Computed values

| compound | space group | lab value | theory | result |
|---|---|---|---|---|
| orthorhombic perovskite potassium niobate | - | field gradient asymmetry 0.8 (for Nb) | r2SCAN meta-GGA | field gradient Vzz (K) 0.037 ×10²¹ V/m²; field gradient's asymmetry (K) 0.57; quadrupole coupling size (K) 0.055 MHz; highest NQR line (K) 0.029 MHz; field gradient Vzz (Nb) -3.53 ×10²¹ V/m²; field gradient's asymmetry (Nb) 0.75 |
| SrRu2Si2 | Fddd | - | r2SCAN meta-GGA | unscreened plasma energy of free electrons 1.81 eV; least unscreened plasma energy over polarisations 1.38 eV; lowest plasmon 17.13 eV; sunlight absorbed by an opaque piece 53 %; daylight through a 10 nm film 32 %; width of hyperbolic range 0.00 eV |
| Ti2V2W3 | R-3m | - | r2SCAN meta-GGA | mean interband ε2 from 800 to 2500 nm 46 |
| Nb₅B₆ | Cmmm, #65 | - | r2SCAN meta-GGA | permittivity at 633 nm (ε1) 0.58; permittivity at 633 nm (ε2) 20 |
| pyrite-type tin dioxide | Pa3̄, #205 | SnO2 (phase not stated): band gap 3.6 eV (bulk, approximate) | GW (G0W0@r2SCAN) | calculated band gap 2.8 eV |
| AgZrSi2O7 | C2 | - | r2SCAN shifted to the HSE06 gap | refractive index at 589 nm (at 37° from c) 2.10; refractive index at 589 nm (along b) 2.86; refractive index at 589 nm (at 51° from a) 2.91 |
| BiSrO₃ | R3̄, #148 | - | r2SCAN meta-GGA | electrons per atom (filled shells, Bi 6s) 1.5; band centre from the Fermi level (filled shells, Bi 6s) -9.29 eV; electrons per atom (filled shells, Bi 6p) 1.2; band centre from the Fermi level (filled shells, Bi 6p) -4.82 eV; electrons per atom (filled shells, O 2p) 5.1; band centre from the Fermi level (filled shells, O 2p) -3.17 eV |
| AlMoTi₆ | R3̄m, #166 | - | r2SCAN meta-GGA | field gradient Vzz (Mo) 4.84 ×10²¹ V/m²; field gradient's asymmetry (Mo) 0.00; quadrupole coupling size (Mo) 2.57 MHz; highest NQR line (Mo) 0.772 MHz; field gradient Vzz (Al) -0.02 ×10²¹ V/m² |